Simulation summary

formula  space group  case  method  remark  formation energy from the elements [eV/atom]  experiment
B2CTe  P3m1  2D sheet, 1 ML  rev-vdW-DF2  -  0.86  -
IrSi2Ti  P21/m  -  PET-OMAD-S (machine-learned potential)  -  -0.71  -
CGeSi4  Pm  -  WC  doubtful: it includes the strain energy of another functional's geometry  0.36  -
B4Co3Mn  Pm  -  SevenNet-0 (machine-learned potential)  -  -0.43  -
NbMoS4  C2/m  sheet, 1 layer  LDA  doubtful: it includes the strain energy of another functional's geometry  -1.08  -
C4Mo3Si2Ti3  P3m1  -  MS2  doubtful: it includes the strain energy of another functional's geometry  -0.42  -
Al12Mg16Sc  I-43m  -  PET-OMAD-S (machine-learned potential)  -  -0.05  -
In4GaAs2Sb3  Cm  -  r²SCAN+rVV10  doubtful: it includes the strain energy of another functional's geometry  -0.25  -
AlGaH6  Imma  -  PBE+D3  -  0.13  -
ordered GeSb2S1.5Te2.5  Pm  -  LDA  doubtful: it includes the strain energy of another functional's geometry  -0.13  -
ordered PtSSe0.5Te0.5  P3m1  -  rev-vdW-DF2  -  -0.39  -
ordered In0.75Ga0.25N  P-43m  -  PW91  doubtful: it includes the strain energy of another functional's geometry  -0.04  -
zirconium ditelluride  P-3m1  -  LDA  doubtful: it includes the strain energy of another functional's geometry  -0.90  formation enthalpy = -294.1 kJ/mol, or -1.016 eV/atom (powder, 298.15 K, fluorine combustion calorimetry)
ordered Na0.25Li0.75H  Pm-3m  -  r²SCAN+D3(BJ)-ATM  -  -0.40  -
Se2Sn3Te  P-3m1  -  PET-OMAD-S (machine-learned potential)  -  -0.39  -
CHf4N3  Pm-3m  -  LDA  -  -1.96  -